Computed values

According to dielectric-dependent PBE0, an a-In2O3/GaN gate stack (remark: a learned potential made the glass) has a calculated insulator gap of 2.35 eV.
At the r2SCAN+rVV10 level, fluorite-type SrF2 (110) covered by Al (111) (remark: this method failed a lab check: a work of adhesion's change between two substrates) shows a work of separation of 0.540 J/m², a work of adhesion (at most twice the metal's surface energy) of 0.542 J/m² and a contact angle of 118 degrees.
According to r2SCAN+rVV10 with HSE06 band edges, P4/nmm Bi2OS2 (001) on a Fm-3m SrO (100) substrate has a valence offset (film less substrate) of -0.0781 eV and a conduction offset (film less substrate) of -3.91 eV.
At the HSE06 level, CdGa2O4 (Pnma) shows a complexity factor of the electrons in HSE06 of 1, an electron mass in HSE06, in the lightest direction of 0.23 mₑ, an electron mass in HSE06, in the heaviest direction of 0.24 mₑ, a least vertical distance from the electrons' band to the next, near its edge, in HSE06 of 2.25 eV, an assured complexity factor of the electrons in HSE06 of 1 and an assured density-of-states mass of the electrons in HSE06 of 0.23 mₑ.
At the r2SCAN+rVV10 level, Ba3Sn2S7 (P21/c) shows a formation energy of -1.56 eV/atom.
According to r2SCAN+rVV10, P42/mnm MoO2 (100) on a P63/mmc Ru (10-11) substrate has a work of separation of 2.59 J/m², a shortest distance across of 2.05 Å and a contact potential of 1.23 eV.
At the r2SCAN+rVV10 level, Im-3m Na (110) on a Fd-3m MgCu2 (100) substrate, coincidence cell 4 shows a work of separation of 1.35 J/m², a shortest distance across of 2.82 Å and a contact potential of -1.37 eV.
According to r2SCAN+rVV10, a Ti (10-10) contact to 1L α-In2Se3 (octahedral In down) (remark: the sheet didn't stay whole) has a unrelaxed work of separation of 6.22 J/m², a spacing of 0.953 Å, a work function of the contact of 3.68 eV and a change of vacuum level on adding the sheet of 0.921 eV.
According to r2SCAN+rVV10 with HSE06 band edges, the Fm-3m ThN (111)/C2/m Lu2Si2O7 (110) interface, coincidence cell 2 (remark: this method failed a lab check: a barrier's change between two metals on one substrate) has an electron barrier of 2.68 eV and a hole barrier of 4.05 eV.
According to r2SCAN+rVV10, Pbam Bi2Al4O9 (100) on a Cmc21 BaMgF4 (010) substrate has a work of separation of 0.712 J/m², a shortest distance across of 2.43 Å and an interface dipole of -1.38 eV.
At the r2SCAN level, the (001) facet of Ti8W7 (P42/mnm) shows a surface energy of 2.43 J/m2.
At the r2SCAN+rVV10 with HSE06 band edges level, the Pm-3m SrTl (110)/Fddd Sc2Te3 (001) interface (remark: this method failed a lab check: a barrier's change between two metals on one substrate) shows an electron barrier of 0.0893 eV and a hole barrier of 0.239 eV.
According to r2SCAN+rVV10, Fm-3m Pt (111) on a R-3m RbNdO2 (10-14) substrate, coincidence cell 3 (remark: this method failed a lab check: work of separation) has a work of separation of 1.01 J/m².
At the PBEsol level, rock-salt LaTe (Fm-3m) shows a bulk modulus of 62 GPa. Experiment gives it a bulk modulus of 60.6 GPa.
According to r2SCAN+rVV10 with HSE06 band edges, P-62m SrP(10-10) on I41/amd Mg2NF(101) has a valence offset (film less substrate) of 1.54 eV and a conduction offset (film less substrate) of -1.00 eV.
At the r2SCAN+rVV10 level, Fm-3m TiC (100) on a F-43m ZnTe (100) substrate (remark: this method failed a lab check: work of separation) shows a work of separation of 0.885 J/m².
At the r2SCAN+rVV10 with HSE06 band edges level, Cmcm Pd3Te2(010) on F-43m CdTe(110) (remark: this method failed a lab check: a barrier's change between two metals on one substrate) shows an electron barrier of 0.451 eV and a hole barrier of 0.840 eV.
At the r2SCAN level, TiMnFe4 (P3m1) shows a formation energy of -0.02 eV/atom.
At the r2SCAN+rVV10 level, R-3c Ga2O3 (0001) on a R-3m Sb2Te3 (0001) substrate shows a work of separation of 0.427 J/m², a shortest distance across of 2.91 Å and an interface dipole of 0.845 eV.
According to HSE06 with r2SCAN's spin-orbit shift, a vertical MoS2/PdSe2 heterostructure of monolayers has a calculated lower sheet's gap of 2.25 eV and a calculated upper sheet's gap of 2.07 eV.
According to r2SCAN+rVV10, Cmcm Pd3S (001) on a C2/m Al2O3 (100) substrate (remark: this method failed a lab check: work of separation) has a work of separation of 0.811 J/m².
According to r2SCAN+rVV10, Fd-3m C (110) on a Pbam PbZrO3 (100) substrate, coincidence cell 2 has a shortest distance across of 1.42 Å.
At the r2SCAN+rVV10 level, Fm-3m Al (100) on a P63mc ZnO (10-10) substrate (remark: this method failed a lab check: work of separation) shows a work of separation of 1.88 J/m².
At the r2SCAN+rVV10 level, Fm-3m InTe (100) on a P21212 Pd7Se4 (010) substrate shows a shortest distance across of 2.55 Å.